Calculated properties

Ga2AlAsSb2 (space group P1); r2SCAN; unit-cell parameter a: 4.241 Å; lattice parameter b: 5.987 Å; lattice parameter c: 7.336 Å; crystallographic density Dx: 4.989 g/cm^3; ⟨dNN⟩: 2.531 Å; mean nearest-neighbour (NN) distance of gallium for a coordination number of 4: 2.591 Å
MgY2Te4 (space group #12); PBEsol; calculated band-gap energy: 0.75 eV
Zr2Ta3C5 (space group I4/mmm), (001) surface, 11.3 Å film; r2SCAN; density of electronic states g(E) within roughly 0.2 eV on either side of the Fermi level: 0.293 states/eV per atom
PtNiSi (space group P4/nmm); HSE06; density of electronic states g(E) within roughly 0.4 eV on either side of the Fermi level: 0.098 states/eV per atom
Pt3In (space group #12), N_i^{0} defect, 32-atom simulation cell; r2SCAN; largest atomic shift in the host crystal: 0.271 Å
La2Au4ZnGa3 (space group #21), Y_La defect, 1/6 substitution; HSEsol; density of electronic states g(E) within roughly 0.4 eV on either side of the Fermi level: 0.439 states/eV per atom
CoPdSi (space group #129); PBEsol; ΔHf: -0.61 eV atom⁻¹
PtAg3 (space group R-3m), (11-20) surface, 8.4 Å film; MACE-MPA-0 (machine-learned potential); surface energy γ: 1.07 J m-2
ZrS2I2 (space group #2); HSE06+D3; unit-cell parameter a: 7.172 Å; lattice parameter b: 7.188 Å; lattice parameter c: 8.042 Å; crystallographic density Dx: 4.280 g/cm^3; ⟨dNN⟩: 2.509 Å; nearest-neighbor distance averaged over S atoms: 2.039 Å
Sc2ZnSnN4 (space group Pm), neutral Sn vacancy, 32-atom cell; mBEEF; largest atomic spin magnetic moment: 0.564 μB
YRh6Si4 (space group #187), v_Si^{0} defect (9-fold site), 33-atom simulation cell; HSE06; density of electronic states g(E) within roughly 0.4 eV on either side of the Fermi level: 0.321 states/eV per atom
InGa2BNP3 (space group #1); r2SCAN; K0: 110 GPa
Ti4AgAl5 (space group #123); vdW-DF3-opt1; density of electronic states g(E) within roughly 0.4 eV on either side of the Fermi level: 0.745 states/eV per atom
Co3Pt5 (space group #123); PBEsol; density of electronic states g(E) within roughly 0.4 eV on either side of the Fermi level: 1.081 states/eV per atom; spin polarization around the Fermi energy: -44.51 %; largest atomic spin magnetic moment: 1.984 μB
EuHBr (100) surface (space group #129), thickness t = 10.1 Å; r2SCAN; ionisation energy: 2.32 eV
MnFeAl (space group #107); PBEsol; density of electronic states g(E) within roughly 0.2 eV on either side of the Fermi level: 0.987 states/eV per atom; average Fermi velocity: 1.524 10⁵ m/s; spin polarization around the Fermi energy: 28.73 %; Hill shear modulus: 95.80 GPa; Hill Young's modulus EH: 246.4 GPa; elastic constant C11: 428.7 GPa
Hf2O (001) surface (space group #58), thickness t = 7.9 Å; vdW-DF-cx; E_vac − EF: 2.93 eV
Ta2W3MoN6 (space group #8); r2SCAN; density of electronic states g(E) within roughly 0.4 eV on either side of the Fermi level: 0.451 states/eV per atom
Cu3AgCd2Si2Te8 (space group #5); WC; calculated band-gap energy: 0.33 eV
In4Ga3As3Sb4 (space group #1), P_As defect (next to 4 In), 1/6 substitution; CAM-B3LYP; calculated widest DOS gap near the Fermi level EF: 2.578 eV; calculated HOMO-LUMO energy gap ΔEHL: 2.578 eV
Zr3US4Se4 (space group #6); PBEsol; atomic volume: 19.0 Å3/atom
HfTa2Ge2 (100) surface (space group #127), thickness t = 6.9 Å; r²SCAN+SOC; density of electronic states g(E) within roughly 0.2 eV on either side of the Fermi level: 0.760 states/eV per atom
ThNCl (space group #129); HSE06; calculated widest DOS gap near the Fermi level EF: 3.696 eV; calculated HOMO-LUMO energy gap ΔEHL: 3.696 eV [experiment: band gap 3.79 eV (UV-vis diffuse reflectance)]
Al5N4As (space group #8), v_Al^{0} defect (next to 4 N), 30-site supercell, all Δμ = 0 relative to the elemental phases; PBEsol; defect formation enthalpy ΔHf: 5.75 eV
Hf2Zr7 (space group #189), Nb_Zr defect (11-fold site), 1/21 substitution; PBEsol; ΔE_sub: 0.48 eV
γ-Ge3N4 (space group #227), Ti_Ge defect (6-fold site), 1/24 substitution; PBEsol; ΔE_sub: -2.53 eV
SrNiO3 (space group P63mc), (10-10) surface, 4.6 Å film; HSE06; CBM depth below vacuum: 2.07 eV
K2B2S7 (space group P-1), neutral K vacancy, 44-atom cell; HSE06; calculated widest DOS gap near the Fermi level EF: 3.326 eV; calculated HOMO-LUMO energy gap ΔEHL: 0.055 eV; net μ_spin per cell: 1 μB; largest atomic spin magnetic moment: 0.067 μB
CoAu2AgIn (space group #156); PBEsol; min. optical phonon freq. at Γ (imag. as negative): 64.09 1/cm
W2B (space group I4/mcm), Sr substituting for W, 1 in 16; PBEsol; ΔE_sub: 5.41 eV
MgRuCoSi (110) surface (space group #216), thickness t = 12.3 Å; LDA (remark: doubtful: it includes the strain energy of another functional's geometry); surface energy γ: 2.08 J m-2
VS2N3Cl2 (space group P-1), neutral N vacancy (next to 1 S and 1 V), 32-atom cell, from the pure elements; r²SCAN+D3(BJ); defect formation enthalpy ΔHf: -0.25 eV